First-principles data

[DFT-PBEsol] orthorhombic SnZrPb2O6 (Pmm2, #25): V/N = 14.1 A^3/atom
[MACE-MPA-0 (machine-learned potential)] monoclinic AlGaS3 (Cm, #8): V/N = 19.6 A^3/atom
[EAM (force field)] orthorhombic NiCo11Mo2Ta2 (Amm2, #38), biaxially strained by -0.75% in the (001) plane: V/N = 12.1 A^3/atom
[MACE-MPA-0+D3(BJ) (machine-learned potential)] rhombohedral CdCs2SeSO6 (R3m, #160): V/N = 18.5 A^3/atom
[SevenNet-l3i5 (machine-learned potential)] hexagonal ordered Ta0.4Nb0.6N (P-6m2, #187): V/N = 11.0 A^3/atom
[SevenNet-0 (machine-learned potential)] monoclinic Zn2CdMg3S6 (Pm, #6): V/N = 22.6 A^3/atom
[PET-OMat-S (machine-learned potential)] hexagonal WTa4N5 (P-6m2, #187), uniaxially strained by +1% along [0001]: V/N = 10.9 A^3/atom
[rev-vdW-DF2] hexagonal ordered TiW0.5Mo0.5Te4 (P-6m2, #187), uniaxially strained by -0.8% along [1-100]: V/N = 26.3 A^3/atom
[PET-OMAD-S (machine-learned potential)] MgZn5O6 (P3m1), +1% biaxial strain in the (0001) plane: V/N = 11.9 A^3/atom
[DFT (LDA)] monoclinic CdSnSeTe (Pm, #6): V/N = 26.5 A^3/atom
[rSCAN] zinc-blende ZnSe (F-43m), -2.25% biaxial strain in the (110) plane: V/N = 22.1 A^3/atom; vs measured: unstrained ZnSe (F-43m): volume = 22.76 Å³/atom (diffraction)
[DFT-PBEsol] rhombohedral AlAuNi2Sb2 (R3m, #160): V/N = 17.5 A^3/atom
[DFT-PBE] 24R-carborundum, biaxially strained by -2.4% in the (0001) plane: V/N = 10.0 A^3/atom; vs measured: unstrained SiC (24-layer polytype, R3m): volume = 10.37 Å³/atom (diffraction)
[DFT-PBE] tetragonal ordered Hf0.5Zr0.5SiO4 (I-4m2, #119), uniaxially strained by +1.2% along [100]: V/N = 11.2 A^3/atom
[DFT-PBE] orthorhombic Hg2Ag3Zr3 (Pmm2, #25), under 8 GPa: V/N = 19.0 A^3/atom
[DFT-PBE] rhombohedral Ti2NiFeO6 (R3, #146), biaxially strained by +1% in the (0001) plane: V/N = 10.5 A^3/atom
[rev-vdW-DF2] hexagonal ordered W0.5Mo0.5SSe (P-6m2, #187), biaxially strained by +2.4% in the (0001) plane: V/N = 20.1 A^3/atom
[DFT-PBEsol] MgCdZn6O8 (Cm): V/N = 12.3 A^3/atom
[MACE-MPA-0 (machine-learned potential)] Ge3Si3N8 (Cc): V/N = 11.7 A^3/atom
[DFT-PBE] WC-type molybdenum monocarbide, under 3 GPa: V/N = 10.3 A^3/atom
[PET-OMat-S (machine-learned potential)] ScLuTi2O6 (P-3m1), at 5 GPa: V/N = 11.7 A^3/atom
[MACE-MPA-0 (machine-learned potential)] Ag2CoSn (Fm-3m): V/N = 17.4 A^3/atom
[PET-MAD-S 1.6 (machine-learned potential)] orthorhombic ordered Cd0.5Zn0.5Se0.75Te0.25 (Pmm2, #25): V/N = 27.1 A^3/atom
[SevenNet-0 (machine-learned potential)] orthorhombic Mg2AsO5 (Pnnm, #58), uniaxially strained by -1% along [010]: V/N = 13.7 A^3/atom
[PBE+U] tetragonal Cr4CsO8 (I4/m, #87): V/N = 11.9 A^3/atom
[optB88-vdW] monoclinic GeSi2C3 (Cm, #8): V/N = 13.4 A^3/atom
[PET-MAD-S 1.6 (machine-learned potential)] cubic Cu2AgSb (F-43m, #216), under 2 GPa: V/N = 16.3 A^3/atom
[DFT-PBEsol] tetragonal rubidium triiodide (I4/mmm, #139): V/N = 40.8 A^3/atom
[SCC-DFTB (tight binding)] open-framework elemental silicon (Si24) (Cmcm, #63), uniaxially strained by -3.6% along [010]: V/N = 21.6 A^3/atom; vs measured: unstrained Si (Fd-3m): volume = 20.02 Å³/atom (diffraction)
[MACE-MPA-0 (machine-learned potential)] orthorhombic Ga2AgFe (Amm2, #38): V/N = 15.4 A^3/atom
[DFT-r2SCAN] rhombohedral W2CSi (R-3m, #166): V/N = 12.6 A^3/atom
[MS2] orthorhombic ordered Si0.5Sn0.5 (Ama2, #40): V/N = 26.9 A^3/atom